DFT results

Within HSE06 hybrid DFT, Ba2MgP2 (Cmc21) is found to have a theoretical lowest direct bandgap of 1.81 eV, a crystal density of 3.94 g cm⁻³ and a formation energy with respect to competing phases of -31 meV per atom.
Li2S4SiZn (I-4) (gap: HSE06, wavelength: 1030, thickness: 500) was studied in r²SCAN+rVV10 with independent particles and HSE06's gap, where its high-frequency dielectric constant ε_∞ in the independent-particle approximation equals 4.51.
Be2EuRh2 (I4/mmm) was studied in DFT (PBE), where its crystal density equals 8.06 g cm⁻³, its formation energy with respect to competing phases equals 117 meV per atom, its cohesive energy equals 4.57 eV atom⁻¹ and its DOS at E_F equals 1.19 per eV per atom.
Within r²SCAN+U, Tl2Cr2O7 (I41/a) is found to have a ΔH_f of -1.47 eV atom⁻¹.
Ba2S6TiZr (P6_3mc) was studied in r²SCAN+rVV10, where its crystal density equals 4.18 g cm⁻³, its formation energy with respect to competing phases equals 36 meV per atom and its cohesive energy equals 5.42 eV atom⁻¹.
NNiPTh (P4/nmm) was studied in r2SCAN meta-GGA, where its ΔH_f equals -1.38 eV atom⁻¹.
Within DFT (PBE), Gd3O4 (C2/m) is found to have a ΔH_f of -3.24 eV atom⁻¹.
Within r²SCAN+rVV10, β-osmium tetraphosphide (P-1) is found to have a ΔH_f of -0.47 eV atom⁻¹.
BeFLiO4S (C222_1) was studied in HSE06 hybrid DFT, where its theoretical band gap E_g equals 8.58 eV.
Within r²SCAN+U, CrFe4O8 (R3m) is found to have a highest magnetic moment on any atom of 3.91 μB, a net magnetization of 0.66 T and a ferromagnetic stabilization energy relative to the lowest competing magnetic order of -222 meV per magnetic atom.
Ga(NO2)(NO3)4 (C2) was studied in r²SCAN+rVV10, where its magnetic moment per atom equals 0.00 μ_B/atom.
Within r²SCAN+rVV10, Cl7CsNb2 (Fdd2) is found to have a highest magnetic moment on any atom of 0.70 μB, a net magnetization of 0.00 T and a ferromagnetic stabilization energy relative to the lowest competing magnetic order of -3 meV per magnetic atom.
Ba2MnNbO6 (I4/mmm) was studied in r2SCAN meta-GGA, where its crystal density equals 6.41 g cm⁻³, its formation energy with respect to competing phases equals 3 meV per atom and its cohesive energy equals 6.03 eV atom⁻¹.
PdZn3 (I4/mmm) was studied in r2SCAN meta-GGA, where its magnetic moment per atom equals 0.00 μ_B/atom.
F6NaPa (Fm-3m) was studied in r2SCAN meta-GGA, where its magnetic moment per atom equals 0.00 μ_B/atom.
Within DFT (PBE), AgCr2Te4 (Fd-3m) is found to have a magnetic moment per atom of 0.78 μ_B/atom.
Within r2SCAN meta-GGA, CdTe3Tl4 (I4/mcm) is found to have a magnetic moment per atom of 0.00 μ_B/atom.
Within r²SCAN+D4, PN4H8I (P4/nbm) is found to have a magnetic moment per atom of 0.00 μ_B/atom.
Within PBEsol+U+V (U and V by linear response), AlCoF6Li (P312) is found to have a PBEsol+U+V max. site moment of 2.66 μB.
ClO7Rb2 (Pmn2_1) was studied in r2SCAN meta-GGA, where its theoretical lowest direct bandgap equals 2.67 eV.
Within r²SCAN+U, F6ScV (Fm-3m) is found to have a theoretical band gap E_g of 1.74 eV.
Within r2SCAN meta-GGA, ScTc (Pm-3m) (non-spin-polarized) is found to have a cell volume per atom of 16.9 Å³/atom.
Within r²SCAN+rVV10, MgO2 (Imm2) (no spin) is found to have a theoretical lowest direct bandgap of 3.74 eV. Experiment gives MgO2 (Pa-3) an optical gap of 4.41 eV (nanostructure, UV-Vis absorption).
Within r2SCAN meta-GGA, O4Te3U4 (I4/mmm) is found to have a magnetic moment per atom of 0.01 μ_B/atom.